Computed values

Crystal & Space group & Case & Method & Remark & Result & lab value \\
\hline
BaMnAsBi & I4/mmm, No. 139 & - & PBE+U & - & calculated bandgap energy 0.16 eV & - \\
Cd$_3$CoS$_4$ & Amm2, No. 38 & - & PET-OMat-S (machine-learned potential) & - & G$_{VRH}$ 21.19 GPa; aggregate Young's modulus Y (VRH) 56.57 GPa; ν$_{VRH}$ 0.335; v$_L$ (polycrystal) 4.339 km s⁻¹; S-wave velocity of the polycrystalline material 2.163 km s⁻¹; Debye temperature (elastic) 250.4 K & - \\
fcc Co & - & - & EAM (force field) & - & G$_{VRH}$ 59.91 GPa; aggregate Young's modulus Y (VRH) 161.4 GPa; elastic stiffness c11 213.4 GPa; elastic stiffness c12 157.4 GPa; elastic stiffness c44 99.05 GPa; Γ-point frequency of the computational cell's topmost phonon branch 315.6 cm-1 & Young's modulus = 199.7 GPa (β (fcc), 298 K), C11 = 225 GPa (298 K), C12 = 160 GPa (298 K), C44 = 92 GPa (298 K); Co (P63/mmc): shear modulus = 74.82 GPa (polycrystal, 298 K) \\
ScYO3 & R-3c & - & PBEsol & - & lattice parameter a 5.694 Å; cell length c 14.75 Å; calculated density 4.374 g/cm3; average distance from each atom to its closest neighbor 2.010 Å & ScYO3 (perovskite, Pnma): density = 4.931 g/cm³ (from unit-cell volume) \\
Ga2CS & P3m1 & - & LDA & without LO-TO splitting & highest-frequency Γ mode without LO–TO splitting 641 cm-1 & - \\
Ca$_4$SnAs & I4mm, No. 107 & - & r2SCAN+rVV10 & - & calculated bandgap energy 0.00 eV & - \\
ZrCoAs & F-43m & - & PET-OMat-S (machine-learned potential) & - & volume 16.6 A^3/atom & - \\
ScPb2NbO6 & Pmm2 & -3% biaxial strain in the (010) plane & PBE & doubtful & effective mass of electrons 1.06 m₀ & - \\